Computed values

Q: What does r²SCAN give for BeCdSiO4 (I-4) (on the lattice of BeCdGeO4) (remark: doubtful)?
A: The directionally averaged hole effective mass (harmonic mean) is 1.995 m0.

Q: What does rSCAN give for CsCl-type lanthanum antimonide?
A: The near-Fermi-level density of states (DOS, window half-width ≈ 0.2 eV) is 0.535 states/eV per atom and the Fermi-surface average of vF is 3.602 10⁵ m/s.

Q: What does r²SCAN give for rock salt tantalum carbide (Fm-3m, cubic)?
A: The volume per atom is 11 Å³ per atom.
Experimentally, TaC (Fm-3m) has a volume of 11.04 Å³/atom (diffraction).

Task: estimate the PET-OMat-S (machine-learned potential) result for Sc₃CuAu (P2/m, monoclinic) (remark: without LO-TO splitting).
Answer: maximum zone-center phonon frequency (no LO-TO splitting) 240 cm^-1

Q: What does MEAM (force field) give for Ni₅Cu (P-6m2, hexagonal)?
A: The volume per atom is 11 Å³ per atom.

Task: estimate the PET-OMat-S (machine-learned potential) result for Ta₂Ir₅Co (Amm2, orthorhombic) (ε_biax = -1% in the (001) plane).
Answer: ΔE vs. the undeformed cell 5.381 meV atom⁻¹ and average in-plane normal stress (+ tensile, − compressive) -5.862 GPa

Q: What does GGA-PBEsol give for SrPtO3 (P6322)?
A: The ΘD (elastic) is 325.2 K.

Q: What does DSH give for rh-indium oxide (uniaxial [1-100] strain of -4.5%, laterally clamped)?
A: The calculated E_gap is 3.9 eV.
As measured, unstrained In2O3 (corundum type, R-3c) has a band gap of 3.0 eV (approximate).

Task: estimate the r²SCAN result for Pd4Ag (R-3m) (+1% uniaxial strain along [11-20]).
Answer: ΔE vs. the undeformed cell 0.722 meV atom⁻¹ and σ (uniaxial, tension positive) 1.204 GPa

Q: What does HSE give for Hg2Mg3Se4Te (Imm2)?
A: The calculated E_gap is 1.1 eV.

Task: estimate the M06-SX result for cesium hexafluoroaluminate (I4/m, tetragonal).
Answer: me* 0.43 m0

Task: estimate the QSGW result for PbZrO3 (Amm2) (+4.5% shear strain between [100] and [010]).
Answer: calculated E_gap 4.3 eV